DFT results

Task: estimate the HSEsol result for TiSn2S3Se3 (R3).
Answer: calculated Eg (direct) 1.170 eV

Task: estimate the HSE06 result for LiNaTeO4 (I-4) (+2.4% [110] uniaxial strain, lateral dimensions fixed).
Answer: calculated Eg (direct) 4.985 eV, strain-induced change in total energy 1.326 meV/atom and tension-positive uniaxial stress 1.063 GPa

Q: What does HLE16 give for Rb3BAs2 (C2/c)?
A: The calculated Eg (direct) is 2.494 eV.

Q: What does evGW0@r2SCAN give for RbIO3 (rubidium iodate) (Pmn2_1) (in the CsIO3 lattice)?
A: The calculated Eg (direct) is 4.926 eV and the 50th-percentile optical transition energy is 9.623 eV.
In experiments on unstrained RbIO3 (R3m), the band gap is 4.0 eV (powder).

Q: What does r2SCAN give for Ag2CO3 (silver(I) carbonate) (P2_1/m) ((010) biaxial strain, ε = -0.75%)?
A: The calculated Eg (direct) is 1.534 eV.

Task: estimate the GW (G₀W₀@r2SCAN) result for SnPb4STe4 (R-3m) ((10-10) biaxial strain, ε = -1%).
Answer: calculated Eg (direct) 0.620 eV

Task: estimate the HISS result for BiAs3S2Te4 (R3m) (in the BiSb3S2Te4 lattice).
Answer: calculated Eg (direct) 0.719 eV

Q: What does HSE06 give for Sr2SiO4 (strontium orthosilicate) (I4/mmm)?
A: The calculated Eg (direct) is 6.251 eV.

Task: estimate the r2SCAN+D3(BJ) result for ordered Sc0.5Al0.5N (P4/nmm).
Answer: calculated Eg (direct) 0.612 eV

Task: estimate the DD-PBE0 result for CuAlTe2 (copper aluminum telluride) (Pm) (under 0.5 GPa pressure).
Answer: calculated Eg (direct) 1.457 eV
As measured, CuAlTe2 (I-42d) at ambient pressure has a band gap of 2.06 eV.

Q: What does HSE06 give for MoBa3S6 (C2/m)?
A: The calculated Eg (direct) is 0.731 eV.

Task: estimate the HSE06+D3 result for TeSe2 (C2).
Answer: calculated Eg (direct) 1.821 eV

Q: What does HSE06 give for SnCdSe2 (P63mc)?
A: The calculated Eg (direct) is 0.817 eV.

Q: What does HSE06 give for HgAu2SiS3Te (Cm) ((001) biaxial strain, ε = +1.5%)?
A: The calculated Eg (direct) is 1.106 eV, the strain-induced change in total energy is 1.497 meV/atom and the avg. in-plane stress (+ = tension) is 0.550 GPa.

Task: estimate the PBEsol result for AlGaBeSe4 (I-4) ((001) biaxial strain, ε = +0.8%).
Answer: calculated Eg (direct) 1.711 eV

Q: What does TASK give for SnAlCuSe4 (I-4)?
A: The calculated Eg (direct) is 1.294 eV.

Task: estimate the TPSS result for Ga3In2As3P2 (R3m).
Answer: calculated Eg (direct) 0.172 eV

Task: estimate the r2SCANh result for Hg3S2Se (C2/c).
Answer: calculated Eg (direct) 2.355 eV

Q: What does HSE06 give for Sr3SSe2 (P-3m1) (+0.5% strain applied along the [1-100] axis)?
A: The calculated Eg (direct) is 3.722 eV, the strain-induced change in total energy is 0.157 meV/atom and the tension-positive uniaxial stress is 0.340 GPa.

Q: What does HSE06 give for Ba2LuPO6 (Fm-3m)?
A: The calculated Eg (direct) is 6.352 eV.

Q: What does GW (G₀W₀@HSE06) give for AgBS2 (P2_1)?
A: The calculated Eg (direct) is 2.583 eV.

Task: estimate the PBEsol+SOC result for LaKPo2 (P6_3/mmc).
Answer: calculated Eg (direct) 1.253 eV

Task: estimate the HSE06 result for HfMg2S3O (Cm).
Answer: calculated Eg (direct) 3.448 eV, hole effective mass (harmonic mean over directions) 0.630 m0, shear modulus (VRH average) 24.64 GPa, E_VRH 61.19 GPa, Hill-averaged Poisson ratio 0.242 and longitudinal acoustic velocity (polycrystalline average) 4.363 km/s

Q: What does HSE06 give for tetragonal hafnia (-3.6% (001) biaxial strain, out-of-plane dimension fixed)?
A: The calculated Eg (direct) is 6.467 eV.
Measurements on unstrained HfO2 (phase not stated) find a smallest direct gap of 5.9 eV.